First-principles data

| compound | space group | case | method | remark | result | observed |
|---|---|---|---|---|---|---|
| triclinic AgAlPt₂F₁₂ | P1̄ | - | PET-MAD-S 1.6 (machine-learned potential) | - | volume 12.9 Å³/atom | - |
| Al4Se3S | P3m1 | - | PBE+D3(BJ) | - | lowest optical phonon at the zone centre (negative if imaginary) 22.12 cm⁻¹; mean electronic relative permittivity 6.547 | - |
| hexagonal SnMoS₄ | P6̄m2 | - | PBEsol | doubtful: the gap is so narrow that the bands may be crossed or inverted | computed band gap 0.12 eV | - |
| orthorhombic FeRhPdNi | Pmmm | - | SevenNet-0 (machine-learned potential) | doubtful: it relaxed to a cell whose proportions differ from the given one's by over 8%; without LO-TO splitting | top optical phonon 215 cm-1 | - |
| Ga2AlP2As | P3m1 | on the lattice of In2AlP2As | PBEsol | - | shear modulus (Hill average) 39.65 GPa; Young's modulus (Hill average) 87.69 GPa; elastic constant C11 94.80 GPa; elastic constant C12 11.66 GPa; elastic constant C13 5.74 GPa | - |
| MnNiCl₄ | - | two-dimensional structure, fixed CdNiCl₄ cell | PBE | - | largest spin moment on one atom 4.805 μB | - |
| CuGaS2 | R3m | - | PBE | doubtful | mean distance from the Ga site to its first shell of neighbours 2.244 Å | - |
| triclinic ordered Sn₀.₀₆₂₅Ge₀.₃₁₂₅Si₀.₆₂₅ | P1 | -1.2% [010] uniaxial strain | PBEsol | doubtful: the gap is so narrow that the bands may be inverted | hole mass (harmonic mean over directions) 0.169 m_e | - |
| monoclinic Be₂NiAgAl₂ | Pm | at a pressure of 12 GPa | RPBE | - | density of states within about 0.4 eV of the Fermi level 0.296 states/eV per atom | - |
| cubic lanthanum aluminate | - | - | LAK | - | volume 11.1 Å³/atom | volume 11.11 Å³/atom (diffraction) |
| rhombohedral CaAl₂TiO₆ | R32 | - | HSE06 | - | computed smallest direct gap 3.457 eV | - |
| Ge3Si | R3m | - | PBEsol | - | computed band gap 0.30 eV | - |